We ran HSE06 on monoclinic Ge2SSe (P21/c) and found that its electron band mass is 0.25 m₀.
We ran LDA on Zn substituting for Mo in Mg2Mo3O8 (P63mc) (1 in 6) (remark: doubtful: a label or description may not fit the structure that was computed) and found that its calculated maximum gap around the Fermi energy is 0.566 eV and its calculated energy gap between occupied and unoccupied states is 0.533 eV.
When an orthorhombic CoLaGe2(001) slab (Cmcm) (t_film = 8.4 Å) is calculated with LDA, the DOS within ~0.2 eV of E_F is 0.879 states/eV per atom.
When the (010) surface of BaMgO2 (Pnma) (5.2 Å film) is calculated with HSE06 (remark: doubtful: it includes the strain energy of another functional's geometry), the surface energy σ is 1.2 J/m^2.
We ran LDA on rhombohedral Mo13Ti13SiC25 (R3) and found that its DOS within ~0.4 eV of E_F is 0.131 states/eV per atom.
We ran PET-OMat-S (machine-learned potential) on tetragonal PbCs2Cl2Br2 (I4/mmm) and found that its lowest q = 0 optical phonon frequency ν_opt (minus sign if imaginary) is 23.65 cm⁻¹.
When the (101) surface of Ag9Cu (P4/mmm) (11.3 Å film) is calculated with HSEsol, the WF is 4.1 eV.
When the point defect V_{O}^0 (site 1 of 2) in tetragonal LuSi2TaO8 (I-4m2) (36 atoms per supercell, pure elements as reference) is calculated with HSE06, the formation energy is 5.9 eV.
When GdTaO4 (P2/c) is calculated with optB88-vdW+U+SOC, the largest single-site spin moment (m_max) is 6.794 μ_B and the maximum magnitude of the site-projected orbital moment is 0.009 μ_B.
We ran DSH on tetragonal CdCu2O4 (I41/a) and found that its calculated maximum gap around the Fermi energy is 2.379 eV and its calculated energy gap between occupied and unoccupied states is 2.379 eV.
When rhombohedral CdNiF6 (R-3) is calculated with r²SCANh, the calculated maximum gap around the Fermi energy is 3.211 eV and the calculated energy gap between occupied and unoccupied states is 3.211 eV.
When cubic RuTi3 (Fm-3m) is calculated with BEEF-vdW, the net magnetic moment μ is 0.6 μ_B/atom.
When the point defect Bi_{Sn} in a sheet of SnGeSe4 (sublattice concentration 1/4) is calculated with r2SCAN (remark: doubtful), the substitution energy E_sub is 0.9 eV.
When a neutral H interstitial in InGaN2 (Pc) (32-atom cell, from the pure elements) is calculated with PBEsol, the formation energy is 1.2 eV.
We ran HSE06 on the point defect Se_{S} in a sheet of ZnYPS (sublattice concentration 1/8) and found that its calculated maximum gap around the Fermi energy is 1.886 eV and its calculated energy gap between occupied and unoccupied states is 1.886 eV.
When orthorhombic Ga5AlMn2 (C222) is calculated with r2SCAN, the average distance between Ga and its 12 nearest neighbours is 2.784 Å.
We ran HSE06 on the point defect Hf_{Y} in rhombohedral AlFe3Y2 (R-3m) (sublattice concentration 1/8) and found that its DOS within ~0.4 eV of E_F is 0.555 states/eV per atom, its near-E_F spin polarization is -15.12 %, its net spin magnetization integrated over the cell is 24.45 μ_B and its largest single-site spin moment (m_max) is 2.850 μ_B.
We ran r2SCAN on an isolated sheet of Sn3TaS6Se2 and found that its DOS within ~0.4 eV of E_F is 0.164 states/eV per atom.
We ran r²SCAN+D3(BJ) on monoclinic BiCaBS4 (C2/m) and found that its volume per atom is 23 Å^3/atom.
When tetragonal MoW5Ta4 (P4/mmm) is calculated with PET-MAD-S 1.6 (machine-learned potential), the bulk modulus K is 192 GPa.
When a tetragonal AlCo2W(110) slab (P4/mmm) (t_film = 3.8 Å) is calculated with PBEsol+DMFT, the calculated VBM–CBM gap is 0.0 eV.
We ran PBEsol on rhombohedral AgAuF6 (R-3) and found that its a-axis length is 5.680 Å and its lattice constant c is 14.41 Å. As measured, it has a = 5.284, c = 15.045 Å (299 K, synchrotron powder XRD).
We ran PET-OMat-S (machine-learned potential) on tetragonal SnPb3S2Se2 (P4/mmm) and found that its volume per atom is 28 Å^3/atom.
We ran HSE06@PBE on the (100) surface of tetragonal CsAuBr3 perovskite (I4/mmm) (7.6 Å film) and found that its E_vac − E_VBM is 7.0 eV.
When SrAl (P63/mmc) is calculated with PBEsol, the DOS within ~0.2 eV of E_F is 0.648 states/eV per atom.
We ran PET-OMAD-S (machine-learned potential) on a neutral Sn vacancy in ZrRu2Sn (Fm-3m) (32-atom cell, from the pure elements) and found that its formation energy is 4.7 eV.
When orthorhombic Y5Si3 (Fmmm) is calculated with r2SCAN, the a-axis length is 10.69 Å, the length of lattice vector b is 10.69 Å and the lattice constant c is 13.60 Å.
When the point defect Ta_{Np} (next to 4 O and 2 S) in cubic Np4SO3 (Pm-3m) (12.5% Ta doping) is calculated with PBEsol+U (remark: doubtful), the DOS within ~0.4 eV of E_F is 0.400 states/eV per atom and the near-E_F spin polarization is 3.33 %.
When a neutral N interstitial in Ti2Pt (I4/mmm) (27-atom cell) is calculated with r2SCAN, the DOS within ~0.4 eV of E_F is 0.698 states/eV per atom.
We ran SOGGA on the point defect Sc_{Ta} (14-fold site) in monoclinic Ta3Zr2Ge4 (P21/c) (sublattice concentration 1/12) (remark: doubtful: it includes the strain energy of another functional's geometry) and found that its substitution energy E_sub is -0.7 eV.
When an isolated sheet of orthorhombic CoTeI (Pmmn) (1L) is calculated with LDA, the energy of cleavage is 0.2 J/m^2.
We ran r²SCAN+D3(BJ) on an isolated sheet of 1T-TiTe2 (1L) and found that its WF is 4.9 eV. Experimentally, TiTe2 (1T-CdI2 type, P-3m1) has a work function of 5.5 eV ((001) face, very-low-energy electron diffraction).